{"compound": "ordered Ta₃Ge₀.₅Si₀.₅", "space_group": "Pm3̄, no. 200", "method": "DFT-PBEsol", "volume [Å³/atom]": 17}
{"compound": "Zn", "space_group": "Cmcm, no. 63", "method": "DFT-PBEsol", "volume [Å³/atom]": 14, "experimental value": "Zn (P63/mmc): volume 15.21 Å³/atom (diffraction)"}
{"compound": "IrPtGeSi", "space_group": "Pmn2₁, no. 31", "method": "DFT (r2SCAN)", "volume [Å³/atom]": 15}
{"compound": "ordered CaI₁.₂₅Br₀.₇₅", "space_group": "Cm, no. 8", "method": "DFT-PBEsol", "volume [Å³/atom]": 37}
{"compound": "W₂MoS₅Se", "space_group": "Cm, no. 8", "method": "SevenNet-0+D3(BJ) (machine-learned potential)", "volume [Å³/atom]": 18}
{"compound": "ordered Cd₀.₅Zn₀.₅Te₀.₇₅Se₀.₂₅", "space_group": "R3m, no. 160", "method": "DFT (LDA)", "volume [Å³/atom]": 29}
{"compound": "ordered Sn₀.₇₅Si₀.₂₅", "space_group": "P4̄m2, no. 115", "method": "GFN1-xTB (tight binding)", "volume [Å³/atom]": 31}
{"compound": "ordered Al₀.₅In₀.₂₅Ga₀.₂₅P", "space_group": "P4̄2m, no. 111", "method": "DFT-PBEsol", "volume [Å³/atom]": 21}
{"compound": "Ni2AuIn3", "space_group": "Cmmm", "method": "PET-OMat-S (machine-learned potential)", "volume [Å³/atom]": 19}
{"compound": "Sb", "space_group": "Fm-3m", "method": "DFT-PBE", "volume [Å³/atom]": 28, "experimental value": "volume 24.49 Å³/atom (diffraction)"}
{"compound": "HfTa₂C₃", "space_group": "Cmcm, no. 63", "method": "PET-OMat-S (machine-learned potential)", "volume [Å³/atom]": 12}
{"compound": "NiFe", "space_group": "P6̄m2, no. 187", "method": "MACE-MPA-0 (machine-learned potential)", "volume [Å³/atom]": 11, "experimental value": "NiFe (P4/mmm): volume 11.49 Å³/atom (diffraction)"}
{"compound": "Pd4GeSi3", "space_group": "Pm", "method": "PET-MAD-S 1.6 (machine-learned potential)", "volume [Å³/atom]": 15}
{"compound": "beta-CsPbI₃", "method": "DFT-PBE", "volume [Å³/atom]": 51, "experimental value": "CsPbI3 (Pnma): volume 47.46 Å³/atom (295 K, diffraction)"}
{"compound": "KMg2AsS", "space_group": "I-4m2", "method": "PET-MAD-S 1.6 (machine-learned potential)", "volume [Å³/atom]": 29}
{"compound": "Pb4S2SeTe", "space_group": "R3m", "method": "DFT-PBE", "volume [Å³/atom]": 30}
{"compound": "La₃In₄Ge", "space_group": "I4/mcm, no. 140", "method": "optB88-vdW", "volume [Å³/atom]": 29}
{"compound": "CrB-type CaSi", "method": "DFT-PBE", "volume [Å³/atom]": 24, "experimental value": "volume 24.22 Å³/atom (diffraction)"}
{"compound": "In₄AlGaN₆", "space_group": "Cm, no. 8", "method": "r2SCAN+D3(BJ)-ATM", "volume [Å³/atom]": 14}
{"compound": "Pt₄O₄Se₃S", "space_group": "P3m1, no. 156", "method": "vdW-DF-cx", "volume [Å³/atom]": 15}
{"compound": "BiCuSeO", "space_group": "P4/nmm, no. 129", "method": "PET-OMAD-S (machine-learned potential)", "volume [Å³/atom]": 17}
{"compound": "ScTaO4", "space_group": "C2/m", "method": "DFT-PBE", "volume [Å³/atom]": 14}
{"compound": "smithsonite (ZnCO₃)", "space_group": "R3̄c, no. 167", "method": "PBEsol+D3(BJ)", "volume [Å³/atom]": 9, "experimental value": "volume 9.39 Å³/atom (diffraction)"}
{"compound": "Mg₂ZnO₃", "space_group": "C2/m, no. 12", "method": "rigid-ion Morse (force field)", "volume [Å³/atom]": 9}